{"compound": "VTe2", "system": "sheet, +2% biaxial strain in its plane", "method": "HSE06 hybrid DFT", "calculated band gap [eV]": 0.00}
{"compound": "cubic perovskite caesium magnesium fluoride", "system": "+1.5% strain applied along the [111] axis", "method": "MACE-MPA-0 (machine-learned potential)", "volume [Å³/atom]": 15.4}
{"compound": "P-aurous bromide", "method": "PBE+D3(BJ)", "volume [Å³/atom]": 27.2, "experiment": "volume 28.02 Å³/atom (diffraction)"}
{"compound": "monoclinic MgMo4Al", "space_group": "C2/m", "system": "biaxial ε∥ = +1.2%, (001) plane", "method": "DFT (PBEsol)", "density of states within about 0.2 eV of the Fermi level [states/eV per atom]": 0.766, "energy relative to the unstrained cell [meV/atom]": 3.110, "mean in-plane stress, positive in tension [GPa]": 2.811}